half-Heusler lithium zinc nitride / PET-OMat-S+D3(BJ) (machine-learned potential) / Tr(κL)/3 at 300 K: 17.16 W m-1 K-1 / mean phonon thermal conductivity κph at 300 K, excluding phonon-isotope scattering: 20.77 W m-1 K-1
Pt2SeS (Fmmm), -2.25% axial strain in the [100] direction / rev-vdW-DF2 / volume: 20.2 Å³ per atom
Al2AsBi (I-42d), same cell size and shape as Ga2AsBi / r²SCAN / avg. NN distance rNN: 2.542 Å / average of the 4 shortest interatomic distances from the Al site: 2.603 Å
Ti3Si (Pm-3n) / OFR2 / ΔEf: -0.44 eV per atom
HfZrZnIn intermetallic (P4mm) / HSE06 / wavenumber of the lowest-lying optical phonon at the Brillouin zone centre (negative if imaginary): 90.65 1/cm
hexagonal zirconium monoxide, +1.6% axial strain in the [1-100] direction / PBEsol / D(E) averaged from about 0.2 eV below to about 0.2 eV above EF: 0.063 states/eV per atom / energy relative to the unstrained structure: 2.894 meV per atom / σ (uniaxial, tension positive): 4.326 GPa
open-framework silicon (Si24) (Cmcm), -1.6% axial strain in the [010] direction / LDA / energy relative to the unstrained structure: 3.098 meV per atom / σ (uniaxial, tension positive): -2.922 GPa
Pt2Cu5Ni intermetallic (I4/mmm), biaxially strained by -2% in the (100) plane / EAM (force field) / energy relative to the unstrained structure: 8.800 meV per atom / average in-plane stress (tensile positive): -6.166 GPa
ScPt (Pm-3m), on the lattice of ScNi / LDA / D(E) averaged from about 0.2 eV below to about 0.2 eV above EF: 0.595 states/eV per atom / average Fermi velocity: 7.440 10⁵ m/s
ZnIrF6 (zinc iridium fluoride) (R-3) / LDA (remark: doubtful: it includes the strain energy of another functional's geometry) / ΔEf: -1.92 eV per atom
Gd3RbNa2S6 (C2/m) / PBEsol+SOC / magnetization M: 1.74 μ_B/atom
CdHgZn2S4 (R3m), -3% uniaxial strain along [11-20] / HSE06 / wavenumber of the lowest-lying optical phonon at the Brillouin zone centre (negative if imaginary): 28.68 1/cm
NbWB2 (Pmc21) / r²SCAN / room-temperature resistivity: 20.5 μΩ·cm
SrCdSi (strontium cadmium silicide) (I-4m2) / rev-vdW-DF2 / volume: 26.7 Å³ per atom
Ti2PdFeZn2In2 (P-4m2) / r²SCAN+rVV10 (remark: doubtful) / volume: 15.8 Å³ per atom
Zn2CuAs (zinc copper arsenide) (Fm-3m) / r²SCAN-L / volume: 15.6 Å³ per atom
Hf3Ge3N8 (R-3m) / HSE06 / calculated direct band gap: 2.747 eV
Rb2VMnF6 (rubidium vanadium manganese fluoride) (Fm-3m) / HLE16 / largest on-site spin moment: 4.734 μ_B
β-Ga2O3 (C2/m), +1.5% biaxial strain in the (010) plane / PBEsol (remark: without LO-TO splitting) / highest phonon wavenumber at q = 0 (without LO–TO splitting): 710 1/cm; vs experimental value: unstrained Ga2O3 (beta (monoclinic), C2/m): highest zone-centre phonon = 766.2 cm⁻¹ (single crystal, Raman spectroscopy)
Ba3Sr3As2PBr3 (Cm) / HSE06 / calculated direct band gap: 2.116 eV
Ga2Al3N5 (I4/mmm), at 4 GPa / WC / calculated bandgap: 2.05 eV; vs experimental value: Ga2Al3N5 (alloy, P63mc): band gap = 5.0 eV (film, 10 K, band-edge photoluminescence peak)
Be2Br3I (Cm) / HSE06+D3 / volume: 31.2 Å³ per atom
ZnSiO3 (Amm2), on the lattice of ZnGeO3 / PBEsol / calculated bandgap: 2.60 eV
Zr2GaN (zirconium gallium nitride) (R-3m), same cell size and shape as Ti2GaN / r²SCAN / avg. NN distance rNN: 2.283 Å / average of the 3 shortest interatomic distances from the Zr site: 2.149 Å